Computed values

r2SCAN run on HfTa₂C₃ in Cmcm, orthorhombic finished: bulk modulus = 306 GPa
r2SCAN run on HfZrC₂ in R-3m, rhombohedral finished: volume = 12.8 Å³/atom
PBEsol run on TiSn₂O₄ in P4₂/mbc, tetragonal finished: computed least direct gap = 1.11 eV; vs experiment: optical gap = 1.5 eV (roughly, the onset of the photovoltage, at an unstated temperature, by surface photovoltage spectroscopy, on a powder)
r2SCAN run on Hf₄Ir₂Pd₂Sn₂SbAs(10-14) slab in R3m, rhombohedral (remark: may be polar) finished: surface energy = 1.77 J/m2